Calculated properties

Crystal & Symmetry & Case & Functional & Result & experimental value \\
\hline
InGaPSb & P3m1, No. 156 & As$_{\mathrm{P}}$ defect (next to 1 Ga and 3 In), 1 out of 8 & r2SCAN & computed gap between filled and empty levels 0.000 eV & - \\
BiSbSeTe$_{2}$ & Pm, No. 6 & - & HSE06@PBE & computed band gap 0.60 eV & - \\
SnGe$_{3}$AsS$_{2}$Cl & Pm, No. 6 & - & rev-vdW-DF2 & mean distance from Sn to its 3 nearest neighbours 2.663 Å; mean distance from Ge to its 3 nearest neighbours 2.523 Å & - \\
α-SnSe & Pnma & sheet, 2 layers & LDA & electron affinity 3.89 eV & SnSe (orthorhombic (GeS-type, Pnma)): electron affinity = 4.03 eV ((100) face, photoemission plus optical absorption) \\
FeB-type TiSi (001) & - & film 5.0 angstroms in thickness & RPBE & density of states within about 0.2 eV of the Fermi level 1.193 states/eV per atom & - \\
Sn$_{2}$GeSi & P3m1, No. 156 & - & PBEsol & lowest optical phonon at the zone centre (negative if imaginary) 36.41 cm⁻¹ & - \\
MoReS$_{4}$ & Cm, No. 8 & - & MS2 & density of states within about 0.2 eV of the Fermi level 0.427 states/eV per atom & - \\
PbCdSSe & R3m & (11-20) surface, 4.1 Å film & PBE & mean distance to the nearest neighbour 2.594 Å; distance between the film's outermost nuclei 2.315 Å; shortest distance between two atoms 2.525 Å & - \\